Calculated properties

When orthorhombic caesium lead bromide in Pnma (r2SCAN+rVV10 optimized structure) is calculated with an optimally tuned hybrid with spin-orbit coupling, the calculated min. direct gap is 2.37 eV. When hauerite (MnS2) in Pa-3 is calculated with LAK, the calculated min. direct gap is 1.80 eV. We ran BLYP on omeiite (OsAs<sub>2</sub>) and found that its calculated min. direct gap is 0.67 eV. When zinc blende aluminium antimonide (r2SCAN+rVV10 optimized structure) is calculated with r2SCANh, the calculated min. direct gap is 2.55 eV. As measured, it has a smallest direct gap of 2.3 eV (zincblende, 0 K, at zone centre). When orthorhombic disilver chromate is calculated with PBE, the calculated min. direct gap is 1.41 eV. We ran HSE06 on lanthanum calcium oxoborate (Ca<sub>4</sub>LaO(BO<sub>3</sub>)<sub>3</sub>) in Cm and found that its calculated min. direct gap is 6.01 eV. We ran r2SCAN0 on Ag1 I2 O8 V1 in Pccn and found that its calculated min. direct gap is 4.00 eV. When Cs1 Cu1 S3 Zr1 in Cmcm is calculated with r2SCAN0, the calculated min. direct gap is 2.43 eV. When it is measured, the band gap is 1.42 eV (diffuse reflectance). We ran G0W0 from r2SCAN, plus r2SCAN's shift by spin-orbit coupling on defect chalcopyrite mercury gallium sulfide (single point on the r2SCAN geometry) and found that its calculated min. direct gap is 2.97 eV. Experimentally, it has a smallest direct gap of 2.84 eV (thiogallate, 300 K, optical). We ran CAM-B3LYP on zinc aluminate spinel in Fd-3m (single point on the r2SCAN geometry) and found that its calculated min. direct gap is 9.34 eV. When tetragonal lanthanum oxide chloride in P4/nmm is calculated with r2SCANh, the calculated min. direct gap is 5.48 eV. When Ba3 O13 V4 in C2/c is calculated with r2SCAN0, the calculated min. direct gap is 5.84 eV. We ran PBEsol-1/2 on HgIn2S4 in Fd-3m (on the r2SCAN structure) and found that its calculated min. direct gap is 1.91 eV. In experiments on it, the smallest direct gap is 1.75 eV (optical reflection). We ran QSGW on cristobalite-type BPO4 in I-4 (on the r2SCAN structure) and found that its calculated min. direct gap is 13.03 eV. When cubic perovskite europium titanium oxide is calculated with PBE0, the calculated min. direct gap is 1.32 eV. We ran HSE06, corrected for spin-orbit coupling on scheelite-type hafnium germanate and found that its calculated min. direct gap is 6.39 eV.